First-principles data

r2SCAN predicts that Ba2CuZn (Amm2, No. 38) has a formation enthalpy of -0.07 eV atom⁻¹. r2SCAN gives Er2CuSb4 (P-4m2, No. 115) an elastic shear modulus of 37 GPa and a modulus of elasticity of 95 GPa. r2SCAN gives the PdCrW2O8 (010) surface (Cmmm, No. 65) a WF of 5.17 eV. r2SCAN gives RbLaO2 (R-3m) a calculated density of 5.38 g/cm³, a decomposition energy (negative if stable) of -102 meV/atom and an E_coh of 5.42 eV atom⁻¹. r2SCAN predicts that Al2BiP (I-42d, No. 122) has an average volume per atom of 25.6 Å3/atom. r2SCAN gives FeNi5Al2 (Cmmm, No. 65) a calculated density of 7.47 g/cm³, a decomposition energy (negative if stable) of 19 meV/atom, an E_coh of 4.77 eV atom⁻¹ and an electronic DOS g(E_F) of 0.43 per eV per atom. r²SCAN+U+rVV10 predicts that ilmenite-type TiSnO3 (R-3, No. 148) has an average volume per atom of 15.2 Å3/atom. r2SCAN predicts that LiScS2 (R-3m, No. 166) has a calculated density of 2.69 g/cm³, a decomposition energy (negative if stable) of -85 meV/atom and an E_coh of 4.89 eV atom⁻¹. r2SCAN predicts that Nd2W3O12 (C2/c) has a compression modulus of 70 GPa. r2SCAN gives the CsErZnSe3 (011) surface (Cmcm, No. 63) a surface energy per unit area of 0.39 J m⁻². r²SCAN+rVV10 gives ordered Mg0.2Zn0.8O (P3m1, No. 156) a calculated density of 5.19 g/cm³, a decomposition energy (negative if stable) of 26 meV/atom and an E_coh of 4.19 eV atom⁻¹. r2SCAN gives KTiTaO5 (Pnma, No. 62) a magnetization M of 0.00 μB/atom. r2SCAN gives Mn2Fe3Al4 (I4/mmm, No. 139) a calculated density of 5.37 g/cm³, a decomposition energy (negative if stable) of 65 meV/atom, an E_coh of 4.08 eV atom⁻¹ and an electronic DOS g(E_F) of 0.53 per eV per atom. G₀W₀@r²SCAN (with r²SCAN's spin-orbit coupling added) gives AgSc5S8 (F-43m, No. 216) a theoretical G0W0+SOC direct band gap of 2.84 eV and a smallest vertical gap minus band gap by single-shot GW including spin-orbit effects of 0.00 eV. r²SCAN, against HSE06's band edges gives Sb_{Th} in K2SrTh2Mo6O24 (P-1, No. 2) a donor ionization energy ΔE_D from the conduction band edge of 2.13 eV, an acceptor transition level relative to the valence band maximum of 1.89 eV and an energy separation between the deepest defect level and the nearest band edge of 1.89 eV. r2SCAN gives Zr2Fe7 (C2/m, No. 12) a surface energy for the energetically favored orientation and termination of 2.17 J m⁻² and an electron work function for the energetically most favorable surface orientation and termination of 4.58 eV. r2SCAN predicts that the ScHf5N4 (401) surface (C2/m, No. 12) has a surface energy per unit area of 2.14 J m⁻². r2SCAN predicts that Zr4AlN2 (Cmcm, No. 63) has a formation enthalpy of -1.29 eV atom⁻¹. r2SCAN gives ordered PbHf0.75Ti0.25O3 (Pm, No. 6) a magnetization M of 0.00 μB/atom. HSE06 gives Cu2In2SeS3 (C2) a theoretical min. direct gap of 1.09 eV and a theoretical energy gap including spin-orbit interaction of 1.08 eV. In experiments on CuInS1.5Se0.5 (alloy, I-42d), the band gap is 1.3 eV (film, spray pyrolysis). In experiments on CuInSe0.5S1.5 (alloy, I-42d), the band gap is 1.33 eV (film, 295 K, optical transmission). r2SCAN predicts that ordered Zr0.75Ti0.25N (Pm-3m, No. 221) has a formation enthalpy of -1.89 eV atom⁻¹. r2SCAN predicts that the (0001) surface of RbBiO3 (R-3) has an E_vac − E_VBM of 4.34 eV. r2SCAN predicts that the (10-14) surface of Ti2IrGa3 (P63/mmc) has a WF of 4.18 eV. r2SCAN gives ordered NiGe0.5Si0.5 (P21/m, No. 11) a compression modulus of 163 GPa. the study of doping limits (r²SCAN, against HSE06's band edges) gives Ag2SnSe2S (Cmc21, No. 36) a lowest Fermi level attainable by p-type doping, referenced to the VBM of 0.00 eV. r2SCAN gives NaLa2TaO6 (P21/c, No. 14) a compression modulus of 109 GPa. r²SCAN+rVV10 gives Ni3Zn (Pm-3m) a compression modulus of 201 GPa. r2SCAN gives BiMg2O2(AsO4) (Cmcm, No. 63) a formation enthalpy of -2.08 eV atom⁻¹. r²SCAN+rVV10 predicts that the (10-11) surface of EuGe2-type CaSi2 (P-3m1) has a surface energy per unit area of 0.92 J m⁻². r²SCAN+U+rVV10 predicts that CuV4O11 (Cm) (remark: the magnetic order is undecided) has a maximum local magnetic moment of 0.72 μ_B, a net magnetization of 0.06 T and a min(E_non-FM) − E_FM of 0.0 meV per magnetic atom. r2SCAN predicts that the MnFe2Sn3 (010) surface (Cmmm, No. 65) has a WF of 4.36 eV. r²SCAN+rVV10 gives ZnInGaO4 (R3m, No. 160) a formation enthalpy of -1.93 eV atom⁻¹.